Calculated properties

With LAK, we obtain for TaCs3O4 (Imm2) a calculated Eg^dir of 3.752 eV. With HSE06+D3, we obtain for CO2 phase III (at 6 GPa) a calculated Eg^dir of 9.331 eV and a mh* (harmonic average over directions) of 2.019 m_0. Calculations on CH7P7Se4 (Pc) with HSE06+D3(BJ) yield a calculated Eg^dir of 1.681 eV and a mh* (harmonic average over directions) of 1.504 m_0. With DD-r2SCANH, we obtain for NbBiCa2O6 (C2/m) (-3% uniaxial strain along [010]) a calculated Eg^dir of 3.474 eV. Calculations on Sn3SSe5 (Cm) with DFT-LDA (remark: doubtful: the gap is so narrow that the bands may be crossed or inverted) yield a calculated Eg^dir of 0.296 eV. Experimentally, Sn3SSe5 (alloy, P-3m1) has an optical gap of 1.41 eV (300 K, piezoreflectance). Calculations on GaAlTe2 (P-6m2) with HSE06+D3 yield a calculated Eg^dir of 1.846 eV, a Hill shear modulus of 13.49 GPa, a VRH-averaged elastic modulus E of 33.09 GPa, an elastic stiffness constant C11 of 75.62 GPa, an elastic stiffness constant C12 of 18.66 GPa and an elastic stiffness constant C13 of 5.14 GPa. With HSE06+D3, we obtain for TiSn2S4Se2 (Cm) a calculated Eg^dir of 1.494 eV. Calculations on RhCaO6Br (P312) (-2.4% biaxial strain in the (0001) plane) with B1WC yield a calculated Eg^dir of 2.767 eV. With rev-vdW-DF2, we obtain for NbOBr2I (C2) a calculated Eg^dir of 1.244 eV. Calculations on SnMg2S4 (I-42m) (+3.6% biaxial strain in the (100) plane) with HSE06 hybrid DFT yield a calculated Eg^dir of 3.535 eV, an energy difference ΔE with respect to the unstrained lattice of 7.472 meV per atom and an average in-plane stress (tensile positive) of 1.288 GPa. Measurements on unstrained SnMg2S4 (orthorhombic, Pnma) find a band gap of 2.05 eV (approximate). Calculations on C3H6N8O6 (P-1) (at 1 GPa) with r2SCAN+rVV10 yield a calculated Eg^dir of 1.980 eV. Calculations on BaLa2O4 (Cmcm) with r2SCAN meta-GGA yield a calculated Eg^dir of 3.136 eV. Calculations on InAlAs2 (P3m1) (on the lattice of GaAlAs2) with r2SCAN+D3(BJ)-ATM yield a calculated Eg^dir of 1.298 eV. With SCAN, we obtain for Ti2CaO5 (P-1) a calculated Eg^dir of 3.344 eV. With B3PW91, we obtain for ScYLa2O6 (P-6m2) (-2% uniaxial strain along [0001]) a calculated Eg^dir of 3.413 eV. With TASK, we obtain for KLiCrO4 (I-4) a calculated Eg^dir of 3.693 eV. With DFT (PBEsol), we obtain for rocksaline MoMgN2 (+4.5% shear strain between [11-20] and [0001]) a calculated Eg^dir of 1.595 eV. With r2SCAN meta-GGA, we obtain for Cu2SiSe3 (Cc) (+3% biaxial strain in the (100) plane) a calculated Eg^dir of 0.465 eV. Calculations on Ac2O3 (P-3m1) (-3% biaxial strain in the (0001) plane) with OFR2 yield a calculated Eg^dir of 3.898 eV. With HSE06 hybrid DFT, we obtain for Cd2ZnMg3S4Se2 (P1) a calculated Eg^dir of 3.232 eV. Calculations on LiAuAl2Se4 (I-42m) with HSE03 yield a calculated Eg^dir of 2.029 eV. With HSE06 hybrid DFT, we obtain for CsK2Ag3C6 (C2/m) a calculated Eg^dir of 3.789 eV and a mh* (harmonic average over directions) of 1.022 m_0. With DFT (PBEsol), we obtain for PbInScI6 (P312) a calculated Eg^dir of 1.859 eV. Calculations on Cd5OTe4 (I-4m2) (-2.4% uniaxial strain along [001]) with HSE06 hybrid DFT yield a calculated Eg^dir of 1.366 eV. Calculations on C10H10Cl2CdN6O2 (P-1) (at 1 GPa) with HSE06+D3(BJ) yield a calculated Eg^dir of 3.745 eV. With HLE16, we obtain for WTl6O12 (R-3) a calculated Eg^dir of 0.805 eV. With SCAN0, we obtain for Al3GaSbAs3 (P3m1) (+2.4% biaxial strain in the (0001) plane) a calculated Eg^dir of 1.283 eV. Calculations on C24H20Si (P-421c) (+0.5% biaxial strain in the (110) plane) with r2SCAN+D3(BJ)-ATM yield a calculated Eg^dir of 4.374 eV. Calculations on ScGaIn4P6 (Pmm2) with vdW-DF yield a calculated Eg^dir of 1.178 eV. Calculations on KAg2SbCl6 (R3) with WC yield a calculated Eg^dir of 2.801 eV. Calculations on Zn3Hg3Se4Te2 (P3m1) (-1.5% uniaxial strain along [0001]) with HSE06 hybrid DFT yield a calculated Eg^dir of 0.600 eV. With rev-vdW-DF2, we obtain for ZnCN2 (R-3m) (-1% uniaxial strain along [1-100]) a calculated Eg^dir of 3.218 eV.